Calculated properties

Within DFT-PBE, an Al_Ga center in ordered In₁.₅Ga₀.₅O₃ [R3] (substitution level 1/4) is found to have a lattice constant a of 5.439 Å, a lattice constant c of 14.40 Å, a mean distance from the doped site to its 6 nearest neighbours of 1.983 Å and a change in volume per atom of -0.874 %.
Within DFT-r2SCAN, AuCa₃ [Pnma] is found to have a lattice constant a of 7.768 Å, a lattice constant b of 10.02 Å, a lattice constant c of 6.803 Å, a density of 3.979 g/cm³, a mean distance to the nearest neighbour of 3.004 Å and a shortest distance between two atoms of 2.959 Å. Measurements on AuCa3 (Pnma) find a = 7.795, b = 10, c = 6.78 Å (diffraction, on the paper's own axes).
A Cd_Hg center in defect chalcopyrite Ga₂HgS₄ (substitution level 1/5) was studied in DFT-r2SCAN, where its lattice constant a equals 5.586 Å, its lattice constant c equals 10.25 Å, its mean distance from the doped site to its 4 nearest neighbours equals 2.545 Å and its change in volume per atom equals -0.042 %.
KO₃ [I4/mcm] was studied in DFT-PBE, where its lattice constant a equals 8.835 Å and its lattice constant c equals 7.157 Å. In the lab, it shows a = 8.636, c = 7.141 Å (253 K, diffraction).
Ge substituting for In in InAlAs2 [R3m] (under -1.2% of biaxial strain in the (0001) plane ({111} on the underlying cubic axes), 1 in 7) was studied in DFT-PBE, where its lattice constant a equals 4.156 Å, its lattice constant c equals 20.81 Å, its mean distance from the doped site to its 4 nearest neighbours equals 2.537 Å and its change in volume per atom equals 0.210 %.
Within rev-vdW-DF2, N substituting for Se (next to 3 W) in TaWSe2Te2 [P3m1] (under +2% of biaxial strain in the (0001) plane, 25% N) is found to have a lattice constant a of 3.557 Å, a lattice constant c of 12.61 Å, a mean distance from the doped site to its 3 nearest neighbours of 2.145 Å and a change in volume per atom of -6.099 %.
A Cl_S center (site 2 of 3) in ordered W₀.₅Mo₀.₅S₁.₅Se₀.₅ [P3m1] (Cl doping level: 8.33%) was studied in PBE+D3(BJ), where its lattice constant a equals 3.177 Å, its lattice constant c equals 12.29 Å, its mean distance from the doped site to its 3 nearest neighbours equals 2.522 Å and its change in volume per atom equals -0.105 %.
Within DFT-PBE, a Mn_Sc center in ScSbO₄ [Cmmm] (substitution level 1/4) is found to have a lattice constant a of 6.626 Å, a lattice constant b of 7.011 Å, a lattice constant c of 3.132 Å, a mean distance from the doped site to its 6 nearest neighbours of 2.040 Å and a change in volume per atom of -1.181 %.
Within DFT-PBE, SnCdF₆ [R-3] is found to have a lattice constant a of 5.578 Å and a lattice constant c of 14.85 Å. When it is measured, a = 5.37, c = 14.47 Å (diffraction).
Within DFT-PBEsol, a Pb_Cr center in ordered Na₀.₅Li₀.₅CrF₄ [Immm] (substitution level 1/6) is found to have a lattice constant a of 6.274 Å, a lattice constant b of 6.690 Å, a lattice constant c of 7.196 Å, a mean distance from the doped site to its 6 nearest neighbours of 2.366 Å and a change in volume per atom of 6.350 %.
Within DFT-PBEsol, Co substituting for Fe in NaFeO2 [C2/m] (1 in 8) is found to have a lattice constant a of 5.269 Å, a lattice constant b of 2.950 Å, a lattice constant c of 5.575 Å, a mean distance from the doped site to its 6 nearest neighbours of 1.949 Å and a change in volume per atom of -0.857 %.
Within DFT-PBEsol, a Nb_Ti center (next to 2 Ge and 8 Si) in ordered TiGe₀.₅Si₁.₅ [P2] (Nb doping level: 25%) is found to have a lattice constant a of 4.837 Å, a lattice constant b of 8.299 Å, a lattice constant c of 4.921 Å, a mean distance from the doped site to its 10 nearest neighbours of 2.707 Å and a change in volume per atom of 0.987 %.